Crystal; Space group; Case; Theory; Remark; Result; lab value
HCdOF; #31; -; SevenNet-0 (machine-learned potential); -; volume per atom 12 Å³ per atom; -
Y₄As₃Bi; #65; -; PET-OMat-S (machine-learned potential); without LO-TO splitting; highest phonon wavenumber at q = 0 (without LO–TO splitting) 197 cm-1; -
In₄Al₂NSb₅; #6; -; v2-sregTM; -; DOS within ~0.4 eV of EF 0.156 states/eV per atom; -
Ti₂TaMn₃; #123; -; r2SCAN; doubtful: the cells may be in different spin or electronic states, so their differences needn't come from the stated change; DOS within ~0.2 eV of EF 0.838 states/eV per atom; -
C₄H₄FN₃O; #14; at 2 GPa; HSE06+D3; -; volume per atom 9 Å³ per atom; C4H4FN3O (P21/c) at ambient pressure: volume 9.46 Å³/atom (150 K, diffraction)
Ca₄NiS₆; #167; -; r2SCAN; -; conduction-band effective mass 0.40 mₑ; -
ZrV₂Se₄; #8; -; r2SCAN; -; "lattice parameter along the a axis 13.64 Å; unit cell dimension b 3.772 Å; lattice parameter c 6.488 Å; ρ_calc 5.684 g/cm³; mean NN distance 2.612 Å; conventional-cell β 117.0 °"; -
CaVMnP2; I-4m2; -; PET-OMat-S (machine-learned potential); -; "elastic stiffness coefficient c44 40.72 GPa; Hill-averaged Poisson ratio 0.271; isotropic aggregate VP 4.763 km s⁻¹; shear sound speed (polycrystalline) 2.670 km s⁻¹; Debye temperature from elastic wave velocities 345.6 K"; -